First-principles data

We ran r²SCAN+U on a neutral O vacancy in ZnFeCrO4 [Imma] (O-rich) and found that its formation energy is 4.82 eV.
We ran r²SCAN+rVV10 on TcIr8 [I4/mmm] and found that its elongation of the crystal's equilibrium form is 1.03, its ECS flatness is 1, its largest {hkl} Wulff area fraction is 58 %, its area-averaged γ of the equilibrium crystal shape (ECS) is 3.29 J/m2, its energy of formation of a 5 nm nanocrystal is 0.265 eV atom⁻¹ and its sphericity Ψ of the equilibrium particle shape is 0.94.
When Ir2NbAl [I4/mmm] is calculated with r²SCAN, the enthalpy of formation is -0.78 eV atom⁻¹.
We ran r²SCAN+rVV10 on the (10-17) CaSnSe2 surface [R-3m] and found that its surface formation energy is 0.41 J/m2.
We ran r²SCAN on Sc4TaRu5 [P4/mmm] and found that its rigidity modulus is 77 GPa and its Young's modulus (Y) is 202 GPa.
When MgZrO3 [R3c] is calculated with the study of doping limits (r²SCAN, against HSE06's band edges), the n-type pinning energy below the CBM is 0.99 eV and the E_pin(p-type) − E_VBM is 2.21 eV.
We ran r²SCAN on Fe3Pd13 [Amm2] and found that its rigidity modulus is 61 GPa and its Young's modulus (Y) is 164 GPa.
We ran HSE06 on Rb3Au3I8 [C2/c] and found that its computed bandgap is 1.29 eV.
We ran r²SCAN on TiAs4O12 [Pbcn] and found that its net spin moment is 0.00 μB per atom.
We ran r²SCAN on the (30-1) surface of YSc3O6 [P21/m] and found that its EA (semi-local DFT) is 3.47 eV and its IE (semilocal DFT) is 6.66 eV.
We ran r²SCANh on MnV2O5 [Cmcm] and found that its cell volume per atom is 13.0 Å3/atom.
When GaAl2N3 [Cm] is calculated with HSE06, the computed minimum vertical gap between the valence and conduction bands is 4.72 eV and the computed band-gap energy (incl. SOC) is 4.72 eV. Measurements on GaAl2N3 (alloy, P63mc) find a band gap of 4.87 eV (film, optical transmittance and reflectance).
We ran r²SCAN on Ca3Zn3Ga2 [Cmcm] and found that its cell volume per atom is 22.1 Å3/atom.
We ran HSE06 on Hg2SiTe4 [I-4] and found that its computed minimum vertical gap between the valence and conduction bands is 1.26 eV.
When TiAuAl [P63/mmc] is calculated with r²SCAN, the cell volume per atom is 16.4 Å3/atom.
We ran r²SCAN on the (11-20) AgMo6S8 surface [R-3] and found that its WF is 5.40 eV.